First-principles data

With DFT-r2SCAN, we obtain for Y7LuO12 (I2_12_12_1, #24) (temperature: 600 K) a κL of 5.1 W/mK, a lattice thermal conductivity κ_pure of isotopically pure material of 5.1 W/mK, a lattice thermal conductivity at a grain size of 100 nm of 3.4 W/mK, a lattice thermal diffusivity of 1.9 mm²/s, a heat capacity at constant volume (Cv) of 2.64 MJ/(m³ K) and a specific-heat-weighted anharmonic phonon linewidth in percent of frequency of 3.0. With DFT-r2SCAN, we obtain for gallium(III) arsenate (I4_1md, #109) (temperature: 300 K) a κL of 15 W/mK, a lattice thermal conductivity κ_pure of isotopically pure material of 15 W/mK, a lattice thermal conductivity at a grain size of 100 nm of 9.4 W/mK, a lattice thermal diffusivity of 4.8 mm²/s, a heat capacity at constant volume (Cv) of 3.03 MJ/(m³ K) and a specific-heat-weighted anharmonic phonon linewidth in percent of frequency of 1.6. Calculations on LaAs2P3 (P21/m) (at 300 K) with DFT-r2SCAN yield a κL of 2.4 W/mK, a lattice thermal conductivity κ_pure of isotopically pure material of 2.4 W/mK, a lattice thermal conductivity at a grain size of 100 nm of 1.8 W/mK, a lattice thermal diffusivity of 1.4 mm²/s, a heat capacity at constant volume (Cv) of 1.66 MJ/(m³ K) and a specific-heat-weighted anharmonic phonon linewidth in percent of frequency of 1.8. With DFT-r2SCAN, we obtain for Sr2BN2F (Pnma, #62) (temperature: 300 K) a κL of 3.0 W/mK, a lattice thermal conductivity κ_pure of isotopically pure material of 3.0 W/mK, a lattice thermal conductivity at a grain size of 100 nm of 2.3 W/mK, a lattice thermal diffusivity of 1.5 mm²/s, a heat capacity at constant volume (Cv) of 1.97 MJ/(m³ K) and a specific-heat-weighted anharmonic phonon linewidth in percent of frequency of 2.5. Calculations on Bi2Ca2RbCs (P4mm, #99) (temperature: 300 K) with r²SCAN+rVV10 yield a κL of 1.4 W/mK, a lattice thermal conductivity κ_pure of isotopically pure material of 1.4 W/mK, a lattice thermal conductivity at a grain size of 100 nm of 1.1 W/mK, a lattice thermal diffusivity of 1.5 mm²/s, a heat capacity at constant volume (Cv) of 0.94 MJ/(m³ K) and a specific-heat-weighted anharmonic phonon linewidth in percent of frequency of 1.9. Calculations on Ba4O3F2 (C2/m) (at 300 K) with DFT-r2SCAN yield a κL of 1.6 W/mK, a lattice thermal conductivity κ_pure of isotopically pure material of 1.6 W/mK, a lattice thermal conductivity at a grain size of 100 nm of 1.3 W/mK, a lattice thermal diffusivity of 0.96 mm²/s, a heat capacity at constant volume (Cv) of 1.65 MJ/(m³ K) and a specific-heat-weighted anharmonic phonon linewidth in percent of frequency of 6.9. Calculations on GaGeAsS (P3m1, #156) (temperature: 300 K) with r²SCAN+rVV10 yield a κL of 20 W/mK, a lattice thermal conductivity κ_pure of isotopically pure material of 21 W/mK, a lattice thermal conductivity at a grain size of 100 nm of 10 W/mK, a lattice thermal diffusivity of 12 mm²/s, a heat capacity at constant volume (Cv) of 1.64 MJ/(m³ K) and a specific-heat-weighted anharmonic phonon linewidth in percent of frequency of 0.58. Calculations on CoBiTeO6 (P-31c, #163) (temperature: 300 K) with r²SCAN+U yield a κL of 8.1 W/mK, a lattice thermal conductivity κ_pure of isotopically pure material of 8.2 W/mK, a lattice thermal conductivity at a grain size of 100 nm of 5.8 W/mK, a lattice thermal diffusivity of 3.3 mm²/s, a heat capacity at constant volume (Cv) of 2.46 MJ/(m³ K) and a specific-heat-weighted anharmonic phonon linewidth in percent of frequency of 0.86. Calculations on α-aluminium (temperature: 600 K) with DFT-r2SCAN (remark: metallic, and in good metals electrons carry most of the heat; by r2SCAN, their part is 340 W/(m K) at 300 K; the lattice part leaves out scattering by electrons, so may be too high) yield a κL of 8.2 W/mK, a lattice thermal conductivity κ_pure of isotopically pure material of 8.2 W/mK, a lattice thermal conductivity at a grain size of 100 nm of 7.4 W/mK, a lattice thermal diffusivity of 3.3 mm²/s, a heat capacity at constant volume (Cv) of 2.53 MJ/(m³ K) and a specific-heat-weighted anharmonic phonon linewidth in percent of frequency of 3.6. Experimentally, InGeTe3 (R-3) has a thermal conductivity of 0.75 W/(m K) (polycrystal, 95% dense, 295 K, laser flash). Calculations on InGeTe3 (P-31m, #162) (temperature: 300 K) with r²SCAN+rVV10 yield a κL of 1.7 W/mK, a lattice thermal conductivity κ_pure of isotopically pure material of 1.8 W/mK, a lattice thermal conductivity at a grain size of 100 nm of 1.2 W/mK, a lattice thermal diffusivity of 1.4 mm²/s, a heat capacity at constant volume (Cv) of 1.26 MJ/(m³ K) and a specific-heat-weighted anharmonic phonon linewidth in percent of frequency of 2.7. With r²SCAN+rVV10, we obtain for Ba2BiFeS5 (Pnma) (at 300 K) a κL of 1.5 W/mK, a lattice thermal conductivity κ_pure of isotopically pure material of 1.5 W/mK, a lattice thermal conductivity at a grain size of 100 nm of 1.0 W/mK, a lattice thermal diffusivity of 1.0 mm²/s, a heat capacity at constant volume (Cv) of 1.46 MJ/(m³ K) and a specific-heat-weighted anharmonic phonon linewidth in percent of frequency of 2.4. With r²SCAN+rVV10, we obtain for BaSrMgSbP (Cmc21) (at 300 K) an a-axis lattice thermal conductivity of 4.2 W/mK, a lattice thermal conductivity along the b axis of 1.8 W/mK and a lattice thermal conductivity κl in the c direction of 2.5 W/mK.